DFT results

| Crystal | Symmetry | System | experiment | Theory | Remark | Calculated E_gap [eV] |
|---|---|---|---|---|---|---|
| S2Se | C2 | - | - | HSE06+D3 | - | 2.3 |
| AlISe | Pmn2_1 | - | - | HSE06 hybrid DFT | - | 2.6 |
| LiMnO2 | Imma | - | - | r2SCAN+U | - | 0.0 |
| Hf2N2Te | C2/c | - | - | HSE06 hybrid DFT | - | 2.0 |
| F6PbTh | P-6m2 | - | - | HSE06 hybrid DFT | - | 6.2 |
| O6Sb2W | Fmm2 | - | O6Sb2W (P-1): band gap = 2.42 eV (nanostructure, UV-vis absorption edge of a suspension) | HSE06 with spin-orbit coupling | - | 2.8 |
| AsHgSi7Tl | R3m | - | - | HSE06 hybrid DFT | - | 0.5 |
| Lu2Os5Si2Ta | P4/mbm | - | - | DFT (PBE) | - | 0.0 |
| HfO2S2Zr | P4mm | - | - | GW (G0W0 from r2SCAN) | - | 2.0 |
| BOs2SiTb | I4mm | - | - | DFT (PBE) | 4f levels left out | 0.0 |
| NaPb3Se4 | Pm-3m | - | - | r2SCAN meta-GGA | - | 0.0 |
| BiFNiYb | P4/nmm | - | - | HSE06 hybrid DFT | - | 0.0 |
| AlAsO4 | I4_1md | - | - | DFT (PBE) | - | 0.7 |
| GeHfO6Sr2 | C2/m | - | - | HSE06+D3 | - | 6.6 |
| MoN2Zn | R3m | start: HSE06 | - | GW (G0W0 from HSE06) | - | 0.2 |
| LaLi2Mg | F-43m | - | - | r2SCAN meta-GGA | - | 0.0 |